Calculated properties

[r2SCAN+rVV10] Al2BiTe4 (#126): formation energy = -0.5 eV/atom
[GGA-PBEsol] Ba9Pd6O2 (R-3), (0001) surface: work function = 2.1 eV
[r²SCAN] GaInTeO6 (#150): density = 6.71 g/cm³, energy above competing phases = 18 meV/atom, cohesive energy = 4.34 eV/atom
[r2SCAN+rVV10] ZnSiO3 (#127): density = 3.41 g/cm³, energy above competing phases = 160 meV/atom, cohesive energy = 5.34 eV/atom; vs experimental value: ZnSiO3 (ilmenite, R-3): density 5.253 g/cm³ (X-ray density, powder X-ray diffraction)
[r²SCAN] Al4Cu3CaO12 (#204): formation energy = -2.2 eV/atom
[r²SCAN] Al2SrO4 (#62): volume = 10 Å³/atom; vs experimental value: Al2SrO4 (P21): volume 13.71 Å³/atom (diffraction)
[HSE06] MgCu2Na2Si2Se6 (#5): calculated least direct gap = 2.78 eV, calculated band gap with spin-orbit coupling = 2.69 eV
[r²SCAN] TiCoGe (F-43m): shear modulus = 64 GPa, Young's modulus = 170 GPa
[r²SCAN] Ta12Ag13N11 (#187): volume = 13 Å³/atom
[r²SCAN] Ba2Nb7O10 (I4/mmm): bulk modulus = 182 GPa
[r2SCAN+U] Tl3Cu2AlMo4O16 (I-42d): volume = 16 Å³/atom
[HSE06] TiO2 (#61): calculated least direct gap = 3.73 eV; vs experimental value: TiO2 (anatase, I41/amd): smallest direct gap 3.98 eV (experiment quoted from earlier work)